Calculated properties

Li2TaNbS6 in P4/m
functional: DFT-LDA
calculated E_g: 0.00 eV

Ga3ScO6 in R3
functional: HSE
calculated E_g: 5.18 eV

wurtzite GaAs in P63mc
functional: GGA-PBE
calculated E_g: 0.15 eV
experimental value: GaAs (cubic, F-43m): band gap = 1.35 eV

K2AgInBr6 in Fm-3m
functional: GGA-PBEsol
calculated E_g: 0.00 eV

Sc8AlInN10 in R-3m, at 9 GPa
functional: HSE
calculated E_g: 1.10 eV

HfSSe in P3m1
functional: B3LYP
calculated E_g: 1.89 eV

Cd2HgS3 in Imm2, -1.5% biaxial strain in the (001) plane
functional: HSE06@PBE
calculated E_g: 1.43 eV

CaCu2P2 in I4/mmm
functional: PBE+D3(BJ)
calculated E_g: 0.00 eV

Na2O in Pn-3m
functional: GW (G₀W₀@PBE)
calculated E_g: 1.21 eV

La5ScO9 in Cm
functional: r²SCAN
calculated E_g: 4.18 eV

Ba3ZrTi2O9 in P4mm, at 15 GPa
functional: GGA-PBEsol
calculated E_g: 1.94 eV

SrEuAl8 in Cmmm, (001) biaxial strain, ε = -3%
functional: GGA-PBE
calculated E_g: 0.00 eV

karrooite (MgTi2O5) in Cmcm, at 6 GPa
functional: GGA-PBEsol
calculated E_g: 2.82 eV
experimental value: MgTi2O5 (pseudobrookite, Cmcm) at ambient pressure: band gap = 3.4 eV

GaB3N3P in Cm
functional: PBE+D3(BJ)
calculated E_g: 1.10 eV

Zr3S4Se2 in P-3m1
functional: r²SCAN
calculated E_g: 0.28 eV

VZrSe4, freestanding sheet, biaxial in-plane strain ε = +2.4%
functional: GGA-PBEsol
calculated E_g: 0.00 eV

YGaAl2N4 in P3m1
functional: GW (G₀W₀@PBE)
calculated E_g: 3.05 eV

Ti4PdPt3Sn4 in P-43m, lattice fixed to that of Ti4PdPt3Ge4
functional: PBE0
calculated E_g: 1.96 eV

SrS in Fm-3m, lattice fixed to that of SrSe
functional: r²SCAN
calculated E_g: 3.09 eV
experimental value: unstrained SrS (Fm-3m): band gap = 4.32 eV (an indirect gap, at an unstated temperature)

InB6As7 in Fmm2
functional: r2SCAN+D3(BJ)
calculated E_g: 0.00 eV

BaSrTi2O6 in Fm-3m, at 7.5 GPa
functional: PBEsol+U
calculated E_g: 2.17 eV
experimental value: Ba0.5Sr0.5TiO3 (alloy, Pm-3m): optical gap = 3.2 eV (film, spin-coated at 8000 rpm on Si, annealed at 850 C, Tauc plot from reflectance)

BaNCSCl in P2_1/m
functional: HSE06@PBE
calculated E_g: 5.33 eV

WSSe in R3m, lattice fixed to that of ReSSe
functional: r2SCAN+D3(BJ)
remark: doubtful
calculated E_g: 1.05 eV
experimental value: WSSe (R3m): optical gap = 1.84 eV (film, 1 layer, photoluminescence band centre)

sphalerite ZnSe
functional: PBEsol0
calculated E_g: 2.78 eV
experimental value: band gap = 2.69 eV